formula & symmetry & measured & theory & result \\
\hline
TaZnO$_3$ & P$\bar{1}$ & - & r2SCAN & E$_{form}$ -2.39 eV per atom \\
CuGd$_3$O$_6$ & P$\bar{1}$ & - & r2SCAN+U & volume magnetization μ$_{0M}$ 0.00 T; energetic preference for ferromagnetism over the lowest-lying alternative ordering -3 meV per magnetic atom \\
ZnMo$_6$Si & Pm$\bar{3}$ & - & r2SCAN+DMFT at 600 K with a fixed double counting, paramagnetic & band gap of the paramagnetic state from DMFT 0.0 eV; effective mass enhancement from dynamical mean-field theory 1.10; Sommerfeld constant per formula unit calculated within DMFT 8.4 mJ/(mol K²); equal-time local moment from DMFT 1.739 Bohr magnetons \\
MgSnN2 & Pna21 & MgSnN2 (alloy, Fm-3m): band gap = 2.3 eV & HSE06 & calculated direct gap E$_g$^dir 2.27 eV; calculated band gap with SOC 2.27 eV \\
GeAs$_4$Te$_7$ & P$\bar{3}$m1 & - & r2SCAN+D4 & volume 28.0 Å3/atom \\
M'-YTaO4 & P2/c & - & r2SCAN & bulk elastic modulus 157 GPa \\
orthorhombic praseodymium cobalt oxide (Pr$_3$CoO$_6$) & Cmc2$_1$ & - & r2SCAN+U & bulk elastic modulus 126 GPa \\
K$_3$BS$_3$ & P2$_1$/c & - & r2SCAN & net magnetic moment μ 0.00 μ_B/atom \\
V$_2$Cu$_2$CaO$_8$ & P2$_1$/c & - & r2SCAN+U & volume 13.0 Å3/atom \\
AlNiZr & P$\bar{6}$2m & - & r2SCAN+DMFT at 600 K with a fixed double counting, paramagnetic & band gap of the paramagnetic state from DMFT 0.0 eV; effective mass enhancement from dynamical mean-field theory 1.10; Sommerfeld constant per formula unit calculated within DMFT 2.6 mJ/(mol K²); largest single-axis instantaneous local moment from dynamical mean-field theory 1.03 Bohr magnetons; maximum single-axis long-lived local moment of the paramagnetic phase from DMFT 0.00 Bohr magnetons \\
V$_2$Ti$_2$AlN$_3$ & P6$_3$/mmc & - & r2SCAN & bulk elastic modulus 211 GPa \\
Pd$_4$Co & I4/mmm & - & r2SCAN & net magnetic moment μ 0.63 μ_B/atom \\